Within r2SCAN, ZrPd5Ag2 (I4/mmm) is found to have a lattice parameter along the a axis of 4.067 Å and a lattice parameter c of 15.53 Å.
Al1 B1 Ga1 P3 (Imm2) was studied in HSE06, where its lattice parameter along the a axis equals 5.093 Å, its b lattice parameter equals 15.93 Å, its lattice parameter c equals 3.594 Å, its D_calc equals 3.222 g/cm³, its mean NN distance equals 2.200 Å and its mean bond length at the P site for 4-fold coordination equals 2.242 Å.
Within r2SCAN, zirconium incorporated on the scandium sublattice in Ir2 La1 Sc1 Ti1 (I-4m2) (1 in 5) is found to have a lattice parameter along the a axis of 4.321 Å, a lattice parameter c of 11.30 Å, an average of the 4 shortest interatomic distances from the doping site of 2.607 Å and a relative change in volume per atom of 0.537 %.
Rhodium incorporated on the silicon sublattice (6-fold site) in Pt2 Si3 (P63/mmc) (1 in 18) was studied in r2SCAN, where its lattice parameter along the a axis equals 3.909 Å, its lattice parameter c equals 12.03 Å, its average of the 6 shortest interatomic distances from the doping site equals 2.694 Å and its relative change in volume per atom equals 0.126 %.
Within r2SCAN, Ge3 Hf5 (P63/mcm) is found to have a lattice parameter along the a axis of 7.942 Å and a lattice parameter c of 5.525 Å. Measurements on Ge3 Hf5 (P63/mcm) find a = 7.941, c = 5.542 Å (D8_8).
Within PBEsol, a film, in (001) orientation, of Cu2 Y3 Zn4 (about 8 Å thick (on the ordered crystal's own axes)) is found to have a lattice parameter along the a axis of 4.322 Å, a b lattice parameter of 10.28 Å, a mean NN distance of 2.638 Å and a separation of the outermost nuclei along the surface normal of 5.577 Å.
Gallium incorporated on the indium sublattice in double perovskite Ca2OsInO6 (1 in 4) was studied in HSE06 (remark: not the ground state), where its lattice parameter along the a axis equals 5.451 Å, its b lattice parameter equals 5.631 Å, its lattice parameter c equals 9.498 Å, its average of the 6 shortest interatomic distances from the doping site equals 2.035 Å and its relative change in volume per atom equals -1.958 %.
S substituting for Te (site 2 of 4) in Pb5SnTe6 (P2/m) (1 in 12) was studied in r2SCAN (remark: doubtful: the cells may differ in a second way, such as a distortion that only some of them made, so their differences needn't come from the stated change), where its lattice parameter along the a axis equals 7.973 Å, its b lattice parameter equals 4.564 Å, its lattice parameter c equals 11.26 Å, its average of the 6 shortest interatomic distances from the doping site equals 3.136 Å and its relative change in volume per atom equals -0.888 %.
Within rVV10, Nb1 Se2 (P-6m2) is found to have a lattice parameter along the a axis of 3.511 Å and a lattice parameter c of 25.43 Å. In the lab, it shows a = 3.44, c = 25.24 Å (diffraction).
Within r2SCAN+D3(BJ), Ti substituting for Sn in HfSnS4 (C2/m) (1 in 6) is found to have a lattice parameter along the a axis of 12.11 Å, a b lattice parameter of 3.627 Å, a lattice parameter c of 6.320 Å, an average of the 6 shortest interatomic distances from the doping site of 2.460 Å and a relative change in volume per atom of -1.190 %.
Selenium incorporated on the sulfur sublattice in N2 S1 Zr3 (P63/mmc) (1 in 6) was studied in r2SCAN, where its lattice parameter along the a axis equals 3.298 Å, its lattice parameter c equals 17.75 Å, its average of the 6 shortest interatomic distances from the doping site equals 2.700 Å and its relative change in volume per atom equals 0.762 %.
Within r2SCAN, TiNbW4N6 (Pmm2) is found to have a lattice parameter along the a axis of 2.882 Å, a b lattice parameter of 8.525 Å and a lattice parameter c of 4.980 Å.